Hf2RhZn (P4/mmm), (110) surface, 9.3 Å film
functional: HSE06 hybrid DFT
calculated bandgap: 0.00 eV

hexagonal cadmium(II) telluride, (10-10) facet, 11.9 Å film
functional: r2SCAN meta-GGA
calculated bandgap: 1.66 eV
measured: CdTe (P63mc): band gap 1.47 eV (film, UV-Vis absorption)